Calculations on triclinic CrWO₃F₃ in No. 1 with r2SCAN+U yield a density of 5.43 g/cm3 and an E_hull (compound itself excluded from the hull) of 6 meV per atom.

In the lab, CrO2 (P42/mnm) shows a volume of 9.50 Å³/atom (diffraction). With r2SCAN+U, we obtain for tetragonal CrO₂ in No. 141 a volume per atom of 10.4 Å^3/atom.

Calculations on cubic RbTe₂O₆ in No. 227 with r2SCAN+rVV10 yield a total magnetic moment per atom of 0.00 μ_B/atom.

Calculations on Cs4CrS5 in Cc with DFT (PBE) yield a formation energy from the elements of -0.97 eV per atom.

Calculations on NaRhSi in Pnma with r2SCAN meta-GGA yield a volume per atom of 16.3 Å^3/atom.

With r2SCAN+rVV10, we obtain for hexagonal TlScS₂ in No. 194 a total magnetic moment per atom of 0.00 μ_B/atom.

Calculations on rhombohedral LiAsF₆ in No. 166 with r2SCAN meta-GGA yield a volume per atom of 14.7 Å^3/atom.

With r2SCAN+rVV10, we obtain for trigonal Cs₃Sb₂Br₉ in No. 164 a density of 4.41 g/cm3 and a cohesive energy E_c of 2.87 eV per atom.